PET-MAD-S 1.6 (machine-learned potential) run on Mo2 Si1 (space group I4/mcm) finished: frequency of the highest optical mode at Γ in the computed cell = 461.4 1/cm
PBEsol run on Ca1 Co1 O1 S1 (space group Cmc2_1), +3% shear strain between [010] and [100] finished: frequency of the highest optical mode at Γ in the computed cell = 602.7 1/cm, maximum spin magnetic moment on a single atom = 1.813 Bohr magnetons, strain energy = 1.620 meV per atom, shear stress σs = 1.109 GPa [measured: unstrained Ca1 Co1 O1 S1 (P63mc): ordered moment = 2.72 μB (for Co, 8 K, neutron powder diffraction)]
r2SCAN run on Cd1 Mg1 S1 Se1 (space group Pmn2_1) finished: frequency of the highest optical mode at Γ in the computed cell = 342.5 1/cm
MACE-MPA-0 (machine-learned potential) run on Co1 N1 Ni2 Ti1 (space group P4/mmm), on the lattice of CoPtNi2N finished: frequency of the highest optical mode at Γ in the computed cell = 523.0 1/cm
LDA run on Al2 Te5 (space group I4/m) finished: frequency of the highest optical mode at Γ in the computed cell = 340.2 1/cm
r2SCAN run on Rb4Pd2As3P (space group Pm) finished: frequency of the highest optical mode at Γ in the computed cell = 390.4 1/cm, enthalpy of mixing ΔH_mix from the Cmcm end members Rb2PdP2 and Rb2PdAs2 = 2.707 meV per atom
r2SCAN run on Hg3 S1 Se1 Te1 (space group Cc) finished: frequency of the highest optical mode at Γ in the computed cell = 246.5 1/cm, enthalpy of mixing ΔH_mix from the Cc end members Hg3SSe2 and Hg3STe2 = 2.839 meV per atom
r2SCAN run on Cd1 Hg3 S1 Se2 Te1 (space group Cm) finished: frequency of the highest optical mode at Γ in the computed cell = 253.8 1/cm, enthalpy of mixing ΔH_mix from the I-42m end members Cd4SSe2Te and Hg4SSe2Te = 3.228 meV per atom
SevenNet-0 (machine-learned potential) run on Au1 Ni4 (space group C2/m) finished: frequency of the highest optical mode at Γ in the computed cell = 302.7 1/cm
r2SCAN run on Cl2 La2 O3 Pb2 S1 (space group Pm) finished: frequency of the highest optical mode at Γ in the computed cell = 451.7 1/cm
HSE06+D3 run on P2 S1 Se5 Zn2 (space group P1) finished: frequency of the highest optical mode at Γ in the computed cell = 560.0 1/cm, enthalpy of mixing ΔH_mix from the R-3 end members ZnPS3 and ZnPSe3 = 2.813 meV per atom
rVV10 run on Ga2 S4 Zn1 (space group C2/m) finished: frequency of the highest optical mode at Γ in the computed cell = 433.5 1/cm